NpAl3 (Pm-3m): calculated and measured properties

Lattice constant a
- measured: 4.262 Å (X-ray diffraction)
- measured: 4.26 Å (AuCu3 type, X-ray diffraction)
- calculated, GGA-PBEsol: 4.205 Å

Density
- measured: 6.817 g/cm³ (X-ray density)
- calculated, GGA-PBEsol: 7.1 g/cm³
- calculated, r²SCAN: 6.8 g/cm³